First-principles data

Calculations on CuMnWCl6 (P3, No. 143) with r²SCAN+U (remark: the magnetic order is undecided) yield a largest atomic moment of 4.44 μB, a magnetisation of 0.11 T and a lead of parallel spins over the best other order of -6.5 meV per magnetic atom. When UO3 (P21) is measured, the band gap is 2.17 eV (experimental value quoted from Idriss). With r²SCAN+rVV10, we obtain for uranyl oxide (UO3) (Cmmm, No. 65) a calculated least direct gap of 2.01 eV.